{"compound": "Mg3Te2S", "space_group": "Cc", "system": "at 1.5 GPa", "method": "GGA-PBEsol", "volume [Å3/atom]": 28.3}
{"compound": "Sn2GeSi", "space_group": "P-4m2", "system": "under 2 GPa", "method": "GGA-PBEsol", "volume [Å3/atom]": 26.9}
{"compound": "Ga5AlSb6", "space_group": "P3m1", "method": "r²SCAN+rVV10", "volume [Å3/atom]": 28.6}
{"compound": "FeCoAl2", "space_group": "Fm-3m", "system": "at 10 GPa", "method": "EAM (force field)", "volume [Å3/atom]": 12.4}
{"compound": "Ca4Ag3AuP4", "space_group": "Imm2", "method": "r²SCAN", "volume [Å3/atom]": 20.8}
{"compound": "RbLi2AsBr6", "space_group": "R-3", "method": "DFT-LDA", "volume [Å3/atom]": 29.6}
{"compound": "BaPtGe3", "space_group": "I4mm", "method": "DFT-LDA", "volume [Å3/atom]": 20.6, "observed": "volume = 21.31 Å³/atom (293 K, diffraction)"}
{"compound": "TiZr3S5Se3", "space_group": "P3m1", "method": "optPBE-vdW", "volume [Å3/atom]": 24.1}
{"compound": "Ti4SSe7", "space_group": "P3m1", "method": "rVV10", "volume [Å3/atom]": 22.1}
{"compound": "BaMgO2", "space_group": "P4/nmm", "method": "MACE-MPA-0 (machine-learned potential)", "volume [Å3/atom]": 15.8}
{"compound": "Ni4Sn5Ge3", "space_group": "P-43m", "method": "rMS-RPBEl", "volume [Å3/atom]": 18.4}
{"compound": "PtCl3I", "space_group": "C2/m", "method": "rVV10", "volume [Å3/atom]": 25.5}
{"compound": "Rb2SrCd2S4", "space_group": "C2/m", "system": "+1% biaxial strain parallel to (001)", "method": "PET-OMAD-S (machine-learned potential)", "volume [Å3/atom]": 28.3}
{"compound": "Mg2Sc6C", "space_group": "Fm-3m", "method": "MACE-MPA-0 (machine-learned potential)", "volume [Å3/atom]": 22.0}
{"compound": "Ti2PtSi2", "space_group": "P4/mbm", "method": "GGA-PBEsol", "volume [Å3/atom]": 14.5}
{"compound": "Sc4Al3", "space_group": "P6/mmm", "method": "optB88-vdW", "volume [Å3/atom]": 20.1}
{"compound": "Ti3CuZn2", "space_group": "P4/mmm", "method": "AM05", "volume [Å3/atom]": 14.5}
{"compound": "Mg3ZnO4", "space_group": "Pm-3m", "system": "uniaxial [111] strain of -3%", "method": "r²SCAN", "volume [Å3/atom]": 9.2}
{"compound": "PdAu2Zn2", "space_group": "R-3m", "system": "at 4.5 GPa", "method": "r²SCAN", "volume [Å3/atom]": 15.0}
{"compound": "Pb3CdSSe3", "space_group": "R3m", "method": "GGA-PBEsol", "volume [Å3/atom]": 26.1}
{"compound": "Tl2Ga2AlSb5", "space_group": "R3m", "method": "r²SCAN", "volume [Å3/atom]": 32.2}
{"compound": "Y2ScInN4", "space_group": "P4/mmm", "system": "-0.5% biaxial strain parallel to (001)", "method": "GGA-PBEsol", "volume [Å3/atom]": 13.1}
{"compound": "CdHgZn2S4", "space_group": "R3m", "method": "MACE-MPA-0 (machine-learned potential)", "volume [Å3/atom]": 23.3}
{"compound": "HfTa3Pt8", "space_group": "Immm", "method": "r²SCAN", "volume [Å3/atom]": 16.4}